DFT results

Mn6IrPd (P-6m2) | SevenNet-l3i5 (machine-learned potential) | volume: 12.0 Å³/atom
Ge6SiC5 (Cm), at 12 GPa | DFT (r2SCAN) | volume: 12.3 Å³/atom
Sn2Ni3Pt3 (#115), -0.8% [110] uniaxial strain | PET-MAD-S 1.6 (machine-learned potential) | volume: 14.5 Å³/atom
spinel CdCr2S4 (Fd-3m) | DFT (PBEsol) | volume: 18.7 Å³/atom; vs experiment: volume 19.05 Å³/atom (diffraction)
WTiO5 (#6), +2% (001) biaxial strain | DFT (PBEsol) | volume: 12.2 Å³/atom
rutile-type ZrO2 (P42/mnm) | DFT (r2SCAN) | volume: 12.9 Å³/atom; vs experiment: ZrO2 (P21/c): volume 11.70 Å³/atom (diffraction)
Si4C3Ge (Pmm2) | rev-vdW-DF2 | volume: 13.8 Å³/atom
Ni2Pt2GeSi3 (Pm) | MACE-MPA-0 (machine-learned potential) | volume: 14.2 Å³/atom